{"compound": "Ca4TlPb3 intermetallic", "space_group": "P4/mmm, No. 123", "method": "r2SCAN", "volume [Å^3/atom]": 30}
{"compound": "YPtAsO6", "space_group": "P312, No. 149", "method": "r2SCAN", "volume [Å^3/atom]": 12}
{"compound": "Zn2PdPt2O8", "space_group": "C2/m", "method": "r2SCAN", "volume [Å^3/atom]": 11}
{"compound": "rubidium potassium tungsten oxide Rb6K6WO6", "space_group": "R-3, No. 148", "method": "r2SCAN", "volume [Å^3/atom]": 41}
{"compound": "BaCo2(AsO4)2", "space_group": "R-3, No. 148", "method": "r²SCAN+U", "volume [Å^3/atom]": 13, "measured": "volume 13.08 Å³/atom (293 K, diffraction)"}
{"compound": "SrMg3Hg2", "space_group": "P6/mmm", "method": "r2SCAN", "volume [Å^3/atom]": 26}
{"compound": "WMoS4", "space_group": "Pmma", "method": "r²SCAN+rVV10", "volume [Å^3/atom]": 18}
{"compound": "Li2BeSiO4", "space_group": "P21/c", "method": "r2SCAN", "volume [Å^3/atom]": 9, "measured": "Li2BeSiO4 (Pc): volume 8.88 Å³/atom (diffraction)"}
{"compound": "manganese rhodium oxide MnRh2O4", "space_group": "P2/m, No. 10", "method": "r²SCAN+U", "volume [Å^3/atom]": 11}
{"compound": "SrLaBi2S4F2", "space_group": "P4mm, No. 99", "method": "r2SCAN", "volume [Å^3/atom]": 22}
{"compound": "LiNb2Pd", "space_group": "P4/nmm", "method": "r2SCAN", "volume [Å^3/atom]": 17}
{"compound": "praseodymium ruthenium boride PrRu4B4", "space_group": "P42/n, No. 86", "method": "r2SCAN", "volume [Å^3/atom]": 13}
{"compound": "tungsten nitride W7N", "space_group": "Amm2, No. 38", "method": "r2SCAN", "volume [Å^3/atom]": 15}
{"compound": "gallium vanadium oxide GaVO4", "space_group": "P2/c, No. 13", "method": "r2SCAN", "volume [Å^3/atom]": 15}
{"compound": "YTaNb2O6", "space_group": "Amm2", "method": "r2SCAN", "volume [Å^3/atom]": 13}
{"compound": "Co3BeSi4", "space_group": "R3", "method": "r2SCAN", "volume [Å^3/atom]": 11}